When Sn₅Ge₁₁ in Pmm2 (-1.5% isotropic strain within the (010) plane) is calculated with LDA, the mean density of states in a window of roughly ±0.4 eV centred on EF is 0.057 states/eV per atom.
When Ru₇Co in Amm2 (under uniaxial strain of -1% in the [001] direction) is calculated with PET-OMat-S (machine-learned potential), the strain energy Es is 1.724 meV atom⁻¹ and the tension-positive uniaxial stress is -4.246 GPa.
When Ba₂MgBr₆ in P-3m1 is calculated with PBE, the formation energy is -1.94 eV per atom.
We ran PBEsol on Pb₂FeBiO₆ in P4/mmm and found that its total magnetic moment per atom is 0.37 Bohr magnetons per atom.
When PbZnSSe in P3m1 (under uniaxial strain of -0.75% in the [1-100] direction) is calculated with vdW-DF2 (remark: doubtful: the gap is so narrow that the bands may be inverted), the me* is 0.12 m0.
We ran r2SCAN on an isolated sheet of SnS (+3% in-plane biaxial strain) (remark: doubtful: it relaxed to a cell whose proportions differ from the given one's by over 8%) and found that its conduction band minimum below the vacuum level is 3.03 eV.
We ran LDA on Sn₄C₃Ge in R3m and found that its formation energy is 0.82 eV per atom.
When calcite-type GaBO₃ in R-3c is calculated with RPBE, the calculated min. direct gap is 3.522 eV.
We ran GFN1-xTB (tight binding) on Ge2Sn3 in R-3m and found that its volume is 29.9 Å3/atom.
We ran PW91 on Cs₂TiCl₆ in Fm-3m (P = 6 GPa) and found that its volume is 24.8 Å3/atom. In the lab, Cs2TiCl6 (Fm-3m) at ambient pressure shows a volume of 29.64 Å³/atom (diffraction).
When α-GaPO₄ in P3₁21 (+1.2% isotropic strain within the (0001) plane) is calculated with LDA (remark: doubtful), the harmonic mean of the directional hole effective masses is 7.761 m0.
When rhombohedral Sb in R-3m is calculated with PBE+SOC (remark: doubtful), the mean density of states in a window of roughly ±0.4 eV centred on EF is 0.179 states/eV per atom.
When Ga₃AlAs₄ in P3m1 (under uniaxial strain of -1.5% in the [0001] direction) is calculated with PBEsol, the strain averaged over the two transverse directions is 0.290 %.
When a sheet of CuSnO2 (+0.8% uniaxial strain in its plane, at right angles to a shortest lattice vector) is calculated with PBEsol (remark: doubtful), the work function is 5.32 eV.
When C15 ScAl₂ in Fd-3m is calculated with PBEsol, the mean density of states in a window of roughly ±0.2 eV centred on EF is 0.634 states/eV per atom.
When Al2NbSbO8 in Cm is calculated with optB88-vdW, the calculated band gap is 3.06 eV.